Al3CuCo in P3m1, No. 156; GGA-PBEsol; phonon-limited resistivity at 300 K 6.6 μΩ cm
La2C in R-3m; GGA-PBEsol; density of states within about 0.2 eV of the Fermi level 0.696 states/eV per atom; mean Fermi velocity 4.036 10⁵ m/s; Drude plasma energy (mean over directions) 3.691 eV; Drude plasma energy (in the basal plane) 4.145 eV; Drude plasma energy (along c) 2.550 eV; resistivity times mean free path, ρλ (mean over directions) 18.18 10⁻¹⁶ Ω m²
AlScYN3 in P3m1, No. 156, -1% biaxial strain in the (0001) plane; GGA-PBEsol; strain normal to the (0001) plane 0.452 %
zinc-blende beryllium selenide; TASK; computed smallest direct gap 6.410 eV; vs expt.: smallest direct gap 5.5 eV (zincblende, direct gap at zone centre)
cubic barium fluoride in Fm-3m, No. 225; PET-OMAD-S (machine-learned potential); shear modulus (Hill average) 22.16 GPa; Young's modulus (Hill average) 59.55 GPa; elastic constant C11 91.56 GPa; elastic constant C12 49.37 GPa; elastic constant C44 22.90 GPa; Poisson's ratio (Hill average) 0.344; vs expt.: shear modulus 25.5 GPa (298 K, ultrasonic pulse superposition), Young's modulus 65.8 GPa, C11 90.7 GPa (293 K), C12 41.57 GPa (single crystal, 298 K), C44 24.95 GPa (fluorite, single crystal, 295 K, adiabatic), Poisson's ratio 0.303 (295 K, Hill average of single-crystal elastic constants)
NbRu2 in I4/mmm; PBEsol+SOC; density of states within about 0.2 eV of the Fermi level 0.813 states/eV per atom; mean Fermi velocity 4.256 10⁵ m/s
SnGeSi4 in I-4m2, No. 119, +4.5% biaxial strain in the (001) plane, other dimensions held; PET-OMAD-S (machine-learned potential); energy relative to the unstrained cell 42.41 meV/atom; mean in-plane stress, positive in tension 6.100 GPa
ordered Si0.5Sn0.5 in P63mc, No. 186, +2.25% biaxial strain in the (0001) plane; GGA-PBEsol; volume 27.8 Å³/atom